Computed values

PBE+D3(BJ) run on PbSi4C7 [P-6], external pressure of 2 GPa finished: V/N = 12.8 Å3/atom
PBEsol run on SnSi2O6 [C2/c], -1% biaxial strain in the (100) plane finished: V/N = 12.1 Å3/atom
LDA run on CaMn2SbBi [P3m1] finished: V/N = 23.4 Å3/atom
PET-OMAD-S (machine-learned potential) run on Cu3Au-type PbPt3 finished: V/N = 16.8 Å3/atom; vs observed: volume 16.71 Å³/atom (diffraction)
PBE run on TaLuN2F2 [P-4m2] finished: V/N = 12.1 Å3/atom
TPSS run on TiWSi4 [Amm2] finished: V/N = 13.8 Å3/atom
PBE run on ZrCo2Si2 [I4/mmm] finished: V/N = 13.5 Å3/atom
PET-OMat-S (machine-learned potential) run on MoVTaO8 [Cm] finished: V/N = 13.8 Å3/atom